| crystal | space group | system | theory | remark | result | measured |
|---|---|---|---|---|---|---|
| ordered Ba2.5Ca0.5Mg2 | P4/mmm | (101) face, thickness t = 12.7 Å | r2SCAN meta-GGA | doubtful | mean density of states in a window of roughly ±0.2 eV centred on EF 1.145 states/eV per atom | - |
| In5Rh | I4/mcm | tin replacing indium (10-fold site), substituted fraction x = 1/20 | DFT (PBEsol) | doubtful | mean density of states in a window of roughly ±0.4 eV centred on EF 0.388 states/eV per atom | - |
| FeMoO4Cl | P4/nmm | sheet, 2 layers | optB88-vdW | not the ground state | conduction band minimum below the vacuum level 7.11 eV | - |
| beryllium selenide | P4/nmm | phosphorus replacing selenium, substituted fraction x = 1/16 | r2SCAN-L | doubtful: it includes the strain energy of another functional's geometry | substitution energy 2.36 eV | - |
| Mo7W5 | C2/m | - | HSE12 | - | mean density of states in a window of roughly ±0.4 eV centred on EF 0.356 states/eV per atom | - |
| As3BGa4Sb2 | R3m | neutral arsenic vacancy (site 1 of 3), 40-atom cell, chemical potentials of the pure elements | BEEF-vdW | doubtful: it includes the strain energy of another functional's geometry | E_form 1.28 eV | - |
| As3RbZn4 | P4/mmm | neutral rubidium vacancy, 32-atom simulation cell | r2SCAN meta-GGA | - | maximum displacement of a host atom from its unrelaxed position 0.081 Å | - |
| CaK8Se9 | P1 | closely spaced dopants | HSE06 hybrid DFT | - | calculated maximum bandgap in the neighbourhood of the Fermi energy 0.426 eV; calculated HOMO-LUMO energy gap ΔEHL 0.000 eV | - |
| Au3InSc2 | P-3m1 | neutral gold vacancy (next to 6 Au, 3 In and 5 Sc), 36-atom cell, chemical potentials of the pure elements | HSE06 hybrid DFT | doubtful: it includes the strain energy of another functional's geometry | E_form 1.39 eV | - |
| Hf2Si2W | P4/mbm | - | r2SCAN+SOC | - | formation energy from the elements -0.75 eV per atom | - |
| Ca2Mg5Y | I4/mmm | - | MGGAC | - | mean density of states in a window of roughly ±0.2 eV centred on EF 0.613 states/eV per atom | - |
| AlCuLaSi2 | I-4m2 | (100) face, thickness t = 8.1 Å | WC | doubtful: it includes the strain energy of another functional's geometry | surface energy per unit area 1.29 J m-2 | - |
| ordered GeSe0.5Te0.5 | R3m | bromine replacing tellurium, substituted fraction x = 1/7 | r2SCAN meta-GGA | - | cell length a 4.112 Å; unit cell dimension c 20.79 Å; mean dopant-site bond length (CN = 6) 3.128 Å; atomic volume change ΔΩ/Ω0 -1.279 % | - |
| bismuth sulfobromide | P21/m | - | HISS | - | calculated Eg 2.39 eV | BiSBr (Pnma): optical gap 1.96 eV (optical absorption) |
| CNTa4 | C2/m | neutral tantalum vacancy (next to 1 C and 2 N), 36-atom cell, chemical potentials of the pure elements | r2SCAN+D3(BJ)-ATM | doubtful: it includes the strain energy of another functional's geometry | E_form 3.39 eV | - |
| Mo2O9Zn3 | P21/m | arsenic replacing molybdenum (site 2 of 2), substituted fraction x = 1/4 | DFT (PBEsol) | - | total magnetization of the cell 0.995 μB; maximum local spin moment 0.162 μB | - |
| Mo5W2 | I4/mmm | - | DFT (PBEsol) | - | mean density of states in a window of roughly ±0.4 eV centred on EF 0.589 states/eV per atom | - |
| In3S2Se2 | R3m | neutral sulfur vacancy (site 1 of 2), 28-atom cell, chemical potentials of the pure elements | HSE06 hybrid DFT | doubtful: it includes the strain energy of another functional's geometry | E_form 1.01 eV | - |
| CdZr | P4/nmm | neutral cadmium antisite on the zirconium site, 36-atom simulation cell | r2SCAN+rVV10 | - | mean density of states in a window of roughly ±0.4 eV centred on EF 0.666 states/eV per atom | - |
| HfO3Zn | R3c | - | DFT-LDA | - | mh* (harmonic average over directions) 2.263 m₀ | - |
| MnNi5 | Cmmm | - | HSE06 hybrid DFT | - | magnetization M 1.27 Bohr magnetons per atom | - |
| Ge | P42/mnm | (110) surface, 9.2 Å film, hydrogen-capped | DFT (PBEsol) | - | ionization energy 5.19 eV | - |
| TaMoS4 | Amm2 | - | DFT-LDA | - | mean density of states in a window of roughly ±0.4 eV centred on EF 0.351 states/eV per atom | - |
| Au2HfHgLi2 | Cm | - | AM05 | - | atomic volume 17.0 Å³/atom | - |
| Bi2O4Zn | C2/m | (010) face, thickness t = 8.5 Å | DFT (PBEsol) | - | ionization energy 5.15 eV | - |
| CdSn2O2Br2 | C2/m | sheet, 2 layers | DFT-LDA | - | ionization energy 6.03 eV | - |
| AsNaS2 | C2/c | (001) face, thickness t = 8.2 Å | HSE12 | - | calculated minimum vertical band gap 2.114 eV | bulk AsNaS2 (P21/c): band gap 2.23 eV |
| ClLaSe | Pnma | (100) face, thickness t = 11.3 Å | TASK | - | conduction band minimum below the vacuum level 3.65 eV | - |
| AsIn5N2Sb2 | Cm | (010) face, thickness t = 6.0 Å | r2SCAN meta-GGA | - | ionization energy 5.01 eV | - |
| MgZr2N3 | Pnma | (001) surface, 9.5 Å film | DFT (PBEsol) | - | mean density of states in a window of roughly ±0.2 eV centred on EF 0.263 states/eV per atom | - |
| platinum ditelluride | P-3m1 | boron replacing platinum, substituted fraction x = 1/18 | DFT (PBEsol) | - | mean density of states in a window of roughly ±0.4 eV centred on EF 0.369 states/eV per atom | - |
| Ba3Cu4P4 | P-3m1 | strontium replacing barium (site 2 of 2), substituted fraction x = 1/9 | r2SCAN meta-GGA | - | cell length a 4.081 Å; unit cell dimension c 16.55 Å; mean dopant-site bond length (CN = 12) 3.322 Å; atomic volume change ΔΩ/Ω0 -0.974 % | - |